Calculated properties

cadmium oxide (space group Fm-3m, no. 225), -1% (110) biaxial strain by GGA-PBEsol → V/N 12.9 Å3/atom; vs observed: unstrained CdO (Fm-3m): volume = 12.95 Å³/atom (diffraction)
CuNbMo14 (space group Cmmm, no. 65), at a pressure of 4 GPa by MACE-MPA-0 (machine-learned potential) → V/N 15.5 Å3/atom
C10H6F2AuI4N2 (space group P-1, no. 2) by HSE06+D3(BJ) → V/N 16.7 Å3/atom
Nb2WReS8 (space group Pmm2, no. 25) by rVV10 → V/N 19.1 Å3/atom
Zr4Ni5Au3Sn4 (space group P-43m, no. 215) by vdW-DF2 → V/N 19.1 Å3/atom
Ge7C (space group Pmm2, no. 25) by r²SCAN → V/N 19.8 Å3/atom
Co3Ni2 (space group R-3m) by r²SCAN → V/N 10.7 Å3/atom
Cu2STe (space group I-42d, no. 122) by r²SCAN+rVV10 → V/N 20.5 Å3/atom
beta-Ge3N4 (space group P63/m), +3% biaxial strain in the (11-20) plane by GGA-PBEsol → V/N 12.8 Å3/atom
LiNiC2O6 (space group R-3, no. 148) by GGA-PBEsol → V/N 8.7 Å3/atom
Ag2S3 (space group R-3m, no. 166), at a pressure of 2.5 GPa by HSE06+D3(BJ) → V/N 16.4 Å3/atom
Ni2GeS4 (space group Fd-3m, no. 227), -3% (001) biaxial strain by r²SCAN+SOC → V/N 16.6 Å3/atom
PtSCl2 (space group P-1, no. 2), -1.2% (100) biaxial strain by vdW-DF-C09 (remark: doubtful: it relaxed to a cell whose proportions differ from the given one's by over 8%) → V/N 20.7 Å3/atom
palmierite-type Ba3Nb2O8, -1% (0001) biaxial strain by PET-OMat-S+D3(BJ) (machine-learned potential) → V/N 17.5 Å3/atom; vs observed: unstrained Ba3Nb2O8 (R-3m): volume = 17.29 Å³/atom (diffraction)
HfTiNbSn (space group P4mm, no. 99), +1.6% (001) biaxial strain by PET-OMAD-S (machine-learned potential) → V/N 19.4 Å3/atom
Sc2In2SbTe3 (space group Imm2, no. 44) by PET-OMat-S (machine-learned potential) → V/N 29.8 Å3/atom
V2MoO8 (space group Cmm2, no. 35), +1.5% [100] uniaxial strain by PET-MAD-S 1.6 (machine-learned potential) → V/N 13.4 Å3/atom; vs observed: unstrained V2MoO8 (Cmm2): volume = 13.18 Å³/atom (diffraction)
Sr4Pd3Sn (space group Pmm2, no. 25) by PET-OMat-S (machine-learned potential) → V/N 30.2 Å3/atom
stannite-type Cu2HgGeS4, -1% (100) biaxial strain by PET-OMat-S (machine-learned potential) → V/N 20.3 Å3/atom; vs observed: unstrained Cu2HgGeS4 (I-42m): volume = 19.84 Å³/atom (diffraction)
CrPt7 (space group I4/mmm, no. 139), +3% [001] uniaxial strain by GGA-PBEsol → V/N 14.8 Å3/atom
Ti2AuAg (space group Pmm2, no. 25) by EAM (force field) → V/N 17.8 Å3/atom
Zr3Co2PdAl3 (space group P-62m, no. 189) by GGA-PBEsol → V/N 16.0 Å3/atom
Pt2VTeSe5 (space group Cm, no. 8) by WC → V/N 21.2 Å3/atom
ScPb2TaO6 (space group I4/m) by GGA-PBEsol → V/N 13.2 Å3/atom
InAl3As2P2 (space group P3m1, no. 156), -1.5% [11-20] uniaxial strain by r²SCAN → V/N 22.7 Å3/atom
Mn2Co3Ni5 (space group P4/mmm, no. 123) by MACE-MPA-0 (machine-learned potential) → V/N 11.3 Å3/atom
chlorotrifluoromethane (space group Cmc21, no. 36), at a pressure of 1 GPa by MACE-MPA-0+D3(BJ) (machine-learned potential) (remark: doubtful: it relaxed to a cell whose proportions differ from the given one's by over 8%) → V/N 15.3 Å3/atom
MgMn2Zn3S2Se4 (space group Cm, no. 8) by r²SCAN → V/N 23.1 Å3/atom
MnFe3Ni12 (space group P4/mmm) by r²SCAN → V/N 10.9 Å3/atom
BaPd2Si (space group P63/mmc, no. 194) by PET-OMAD-S (machine-learned potential) → V/N 22.1 Å3/atom
SiPd2 (space group I4/mmm) by SevenNet-0 (machine-learned potential) (remark: doubtful: it relaxed to a cell whose proportions differ from the given one's by over 8%) → V/N 14.4 Å3/atom; vs observed: SiPd2 (P-62m): volume = 13.94 Å³/atom (diffraction)
magnesium niobate (space group P-31m, no. 162) by HSE06 → V/N 11.6 Å3/atom; vs observed: MgNb2O6 (Pbcn): volume = 11.31 Å³/atom (diffraction)